First-principles data

When Pd6GeSi2 (P-62m) is calculated with GGA-PBEsol, the formation enthalpy is -0.68 eV/atom.
We ran PET-OMat-S (machine-learned potential) on cubic gallium(III) arsenide and found that its G_Hill is 38.34 GPa, its Hill Young's modulus EH is 94.53 GPa, its second-order elastic constant C11 is 95.18 GPa, its second-order elastic constant C12 is 40.85 GPa, its second-order elastic constant C44 is 48.30 GPa and its isotropic Poisson ratio (VRH) is 0.233. In the lab, it shows a shear modulus of 46.6 GPa, a Young's modulus of 117 GPa, a C11 of 119.04 GPa (β-ZnS type, single crystal, 298 K), a C12 of 53.72 GPa (zincblende, single crystal, 298 K, adiabatic), a C44 of 59.4 GPa (zincblende, single crystal, pure) and a Poisson's ratio of 0.24.
We ran LDA on Ni4AgCuSn2 (R-3m) (remark: doubtful: it includes the strain energy of another functional's geometry) and found that its formation enthalpy is -0.09 eV/atom.
We ran PET-MAD-S 1.6+D3(BJ) (machine-learned potential) on ZrCl4 (zirconium(IV) chloride) (P2/c) (at 2 GPa) and found that its volume is 24.6 Å³/atom. When ZrCl4 (P2/c) at ambient pressure is measured, the volume is 27.82 Å³/atom (diffraction).
When PbSe (lead(II) selenide) (I4/mmm) is calculated with rev-vdW-DF2, the mass density is 8.094 g/cm^3, the average distance from each atom to its closest neighbor is 3.080 angstrom, the unit-cell parameter a is 4.355 angstrom, the c is 6.190 angstrom and the closest interatomic contact involving lead is 3.080 angstrom. When PbSe (rock salt, Fm-3m) is measured, the density is 8.26 g/cm³.
When Sc2Ni2N3I3 (P-6m2) is calculated with PET-OMat-S (machine-learned potential), the volume is 19.1 Å³/atom.
We ran rev-vdW-DF2 on Sn2MgSe3 (P4/nmm) and found that its formation enthalpy is -0.51 eV/atom.
When BeBrCl (Pbam) (-1% uniaxial strain along [001]) is calculated with PBE+D3(BJ), the lowest ω_opt(Γ) (< 0 if imaginary) is 32.73 1/cm, the average electronic part of the relative permittivity is 2.863 and the n∞ (orientational average) is 1.692.
When Ni2NCl (P-4m2) is calculated with PET-OMat-S (machine-learned potential), the G_Hill is 14.75 GPa, the Hill Young's modulus EH is 41.63 GPa, the second-order elastic constant C11 is 115.1 GPa, the second-order elastic constant C12 is 25.09 GPa, the second-order elastic constant C13 is 75.27 GPa and the second-order elastic constant C33 is 200.9 GPa.
We ran GGA-PBEsol on B6N5P (R3) (ε_biax = -3.6% in the (0001) plane) and found that its volume is 6.4 Å³/atom.
When TaNb3As2Bi2 (Cm) is calculated with PET-OMat-S (machine-learned potential) (remark: without LO-TO splitting), the maximum zone-center phonon frequency (no LO-TO splitting) is 268 1/cm.
We ran MACE-MPA-0 (machine-learned potential) on NaLiTi2O4 (C2/m) (ε_biax = -1% in the (001) plane) and found that its volume is 10.2 Å³/atom.
When a two-dimensional crystal of ZrS2 (zirconium(IV) sulfide) (constrained to the TiS2 lattice) is calculated with LDA, the lowest ω_opt(Γ) (< 0 if imaginary) is 158.8 1/cm.
When FePb2TaO6 (Pmna) is calculated with rSCAN (remark: not the ground state), the computed Eg is 0.00 eV.
We ran GGA-PBEsol on YSc6N7 (C2/m) and found that its unit-cell parameter a is 13.97 angstrom, its unit-cell parameter b is 3.204 angstrom, its c is 7.854 angstrom, its mass density is 4.653 g/cm^3, its average distance from each atom to its closest neighbor is 2.220 angstrom and its β (conventional cell) is 112.0 degrees.
When Pb2HfTiO6 (P4mm) (+0.8% biaxial strain in the (001) plane) is calculated with GGA-PBE, the unit-cell parameter a is 4.061 angstrom, the c is 8.381 angstrom, the mass density is 8.851 g/cm^3, the average distance from each atom to its closest neighbor is 2.087 angstrom, the minimum distance from O to its nearest neighbors is 1.796 angstrom and the longest center-to-vertex distance in the O coordination polyhedron is 2.066 angstrom.
We ran rSCAN on NbMoN2 (P-6m2) (at 2.5 GPa) and found that its DOS near EF (about ±0.2 eV) is 0.385 states/eV per atom.
When Ca2Sc2O5 (Ima2) is calculated with HSE06+D3(BJ)-ATM, the computed minimum vertical band gap is 5.129 eV.
We ran GGA-PBEsol on rock-salt yttrium monoantimonide (Fm-3m) (at 3 GPa) and found that its DOS near EF (about ±0.2 eV) is 0.149 states/eV per atom, its melting temperature is 2276 K and its Fermi-surface average of vF is 7.767 10⁵ m/s. Measurements on YSb (Fm-3m) at ambient pressure find a melting point of 2583 K (congruent melting).
When Sn6C (P-31c) is calculated with rev-vdW-DF2, the volume is 23.8 Å³/atom.
We ran MACE-MPA-0 (machine-learned potential) on Ga2AlP3 (I-4m2) (ε_biax = -0.75% in the (001) plane) and found that its volume is 20.7 Å³/atom.
We ran LDA on SnGeO3 (Amm2) and found that its effective mass of electrons is 0.37 mₑ.
When TiSn2S3Se3 (P3m1) (ε_biax = -1.6% in the (0001) plane) is calculated with r2SCAN+D3(BJ), the DOS near EF (about ±0.2 eV) is 0.067 states/eV per atom, the strain energy per atom is 5.988 meV/atom and the ⟨σ∥⟩ (tension positive) is -2.533 GPa.
We ran LDA on ordered W0.5Mo0.5Al5 (P312) (uniaxial strain ε = +1.5% along [1-100]) and found that its DOS near EF (about ±0.4 eV) is 0.184 states/eV per atom, its strain energy per atom is 2.326 meV/atom and its longitudinal stress in uniaxial tension (+) or compression (−) is 3.316 GPa.
We ran PBE+D3(BJ) on ordered MoSe1.5Te0.5 (P3m1) (ε_biax = -1.5% in the (0001) plane) and found that its volume is 20.3 Å³/atom.
We ran GGA-PBE on AgCo2 (P-3m1) (constrained to the RhCo2 lattice) (remark: without LO-TO splitting) and found that its maximum zone-center phonon frequency (no LO-TO splitting) is 324 1/cm.
We ran GGA-PBE on Ta2VNbO10 (Amm2) (at 5 GPa) (remark: doubtful) and found that its hole effective mass (harmonic mean over directions) is 1.860 mₑ.
We ran rigid-ion Morse (force field) on Ba2SrSn3O9 (P-3m1) (remark: without LO-TO splitting) and found that its maximum zone-center phonon frequency (no LO-TO splitting) is 808 1/cm.
When A15 Ta3Au (ε_biax = +1.5% in the (001) plane) is calculated with WC, the DOS near EF (about ±0.2 eV) is 1.409 states/eV per atom.
We ran GGA-PBEsol on MnS2 (manganese disulphide) (Pnnm) and found that its DOS near EF (about ±0.2 eV) is 0.270 states/eV per atom and its maximum spin magnetic moment on a single atom is 1.102 μ_B. In the lab, MnS2 (pyrite, Pa-3) shows an ordered moment of 5 μB (for Mn).
We ran GFN1-xTB (tight binding) on titania-II (uniaxial strain ε = -0.8% along [001]) and found that its lowest ω_opt(Γ) (< 0 if imaginary) is 140.9 1/cm.
When ordered Ge0.5Si0.5O2 (Fmmm) is calculated with GGA-PBE, the unit-cell parameter a is 5.467 angstrom, the unit-cell parameter b is 13.00 angstrom, the c is 13.60 angstrom, the mass density is 2.264 g/cm^3, the average distance from each atom to its closest neighbor is 1.667 angstrom and the minimum distance from O to its nearest neighbors is 1.634 angstrom.